First-principles data

trigonal Cd2Cu2Ca3P4 (No. 164) by DFT-PBEsol => single-crystal elastic constant C33 98.28 GPa, single-crystal elastic constant C44 41.80 GPa, polycrystalline Poisson's ratio ν (Hill average) 0.234, longitudinal wave velocity of the polycrystalline aggregate 5.392 km s⁻¹, isotropic aggregate VS 3.178 km s⁻¹, elastic-constant Debye temperature TD 389.5 K
monoclinic Mg2Ti5 (No. 12), ε = +2.25% along [010], all other strain components zero by WC => density of electronic states g(E) within roughly 0.2 eV on either side of the Fermi level 1.380 states/eV per atom
orthorhombic AlFeSe3 (No. 36) by DFT-r2SCAN => magnetic moment per atom 0.2 μB per atom
trigonal Pd2Ir7 (No. 162) by PET-OMat-S (machine-learned potential) => ΔHf 0.1 eV per atom
orthorhombic HgGeSe (No. 31), (001) biaxial strain, ε = +3.6% by DFT-PBEsol => cell volume per atom 26 A^3/atom
tetragonal Sn2Ag6Ca (No. 123) by r2SCAN-L => cell volume per atom 22 A^3/atom
monoclinic BiSnSe2 (No. 11) by DFT-PBEsol => average nearest-neighbor distance at the 8-coordinate Bi site 3.149 Å
hexagonal Ni7Pd (No. 187) by DFT-PBEsol => cell volume per atom 11 A^3/atom
AlWTiHf2N5 (Imm2), +2% uniaxial strain along [010] by DFT-PBEsol => density of electronic states g(E) within roughly 0.2 eV on either side of the Fermi level 0.384 states/eV per atom, total energy per atom referenced to zero strain 6.751 meV per atom, longitudinal stress in uniaxial tension (+) or compression (−) 10.21 GPa
orthorhombic PtFe5Mn2 (No. 44) by PBEsol+DMFT (remark: not the ground state) => largest screened d-shell local moment in the paramagnetic phase 0.954 Bohr magnetons, highest instantaneous on-site magnetic moment of the d electrons 2.065 Bohr magnetons, quasiparticle mass enhancement 1/Z 1.708
monoclinic Sn2Li2Se3 (No. 12) by DFT (LDA) => ΔHf -0.8 eV per atom
Cu4AlGa3Te8 (P1) by vdW-DF-cx => theoretical bandgap 0.4 eV; vs measured: CuAl0.25Ga0.75Te2 (alloy, I-42d): band gap = 1.34 eV (nanostructure)
trigonal CuCa2PbSi2O8 (No. 164) by MACE-MPA-0 (machine-learned potential) => cell volume per atom 13 A^3/atom
monoclinic strontium orthostannate (No. 14) by DFT-r2SCAN => cell volume per atom 17 A^3/atom
WCo2Pt (I4/mmm), at 5 GPa by optB88-vdW => magnetic moment per atom 0.0 μB per atom
tetragonal Cu2NiPd3 (No. 123) by DFT-PBEsol => cell volume per atom 13 A^3/atom
tetragonal Cu2BaSe4 (No. 88) by DFT-r2SCAN => ΔHf -0.7 eV per atom
RuPd3Ir2Si3 (Imm2) by TM (remark: doubtful: it includes the strain energy of another functional's geometry) => relative energy E_rel (reference: Amm2 ordering) 0.730 meV per atom
orthorhombic Ni3Ti3Ge2Si (No. 44) by r2SCAN+rVV10 (remark: doubtful: it includes the strain energy of another functional's geometry) => ΔHf -0.8 eV per atom
orthorhombic Ag2SbAlSe4 (No. 40) by DFT-PBEsol => cell volume per atom 27 A^3/atom
cubic Pb3SnCo8Mn4 (No. 221), uniaxially strained by +1.6% along [001] by DFT-r2SCAN => magnetic moment per atom 1.3 μB per atom
orthorhombic C3H5As3O8 (No. 36) by r2SCAN+D3(BJ) => ΔHf -0.6 eV per atom
NiCo6Ge (P-6m2), +1.5% biaxial strain in the (0001) plane by DFT-HSE06 => density of electronic states g(E) within roughly 0.2 eV on either side of the Fermi level 0.218 states/eV per atom, spin polarization around the Fermi energy -26.16 %, maximum local spin moment 2.038 Bohr magnetons
tetragonal InIr4Mg2Ge3 (No. 115) by DFT-HSE06 => ΔHf -0.4 eV per atom
tetragonal Pd9CrSc2 (No. 123) by AM05 => theoretical bandgap 0.0 eV
monoclinic SnSi5 (No. 13) by optB88-vdW => electron band mass 0.27 m0
cubic Co7Zr (No. 225), constrained to the ZrIr7 lattice by PET-OMat-S (machine-learned potential) => longitudinal wave velocity of the polycrystalline aggregate 3.026 km s⁻¹, isotropic aggregate VS 1.895 km s⁻¹, elastic-constant Debye temperature TD 251.4 K
cubic Rb3SbBr6 (No. 225) by WC => cell volume per atom 41 A^3/atom
In2AlTeSe2 (Cm) by rev-vdW-DF2 => cell volume per atom 30 A^3/atom
trigonal SnCdS (No. 156) by DFT-r2SCAN => density of electronic states g(E) within roughly 0.2 eV on either side of the Fermi level 0.315 states/eV per atom, Fermi-surface average of vF 7.378 10⁵ m/s
triclinic C12H16NiO2S8 (No. 2) by LDA+U (remark: doubtful) => mh* (harmonic average over directions) 1.569 m0
monoclinic SnCuAgTe3 (No. 11), uniaxially strained by +0.8% along [100] by DFT-r2SCAN => cell parameter a 8.437 Å, length of lattice vector b 4.310 Å, c lattice constant 8.822 Å, D_calc 6.976 g/cm³, average nearest-neighbor distance 2.802 Å, minimum first-shell distance around Sn 2.994 Å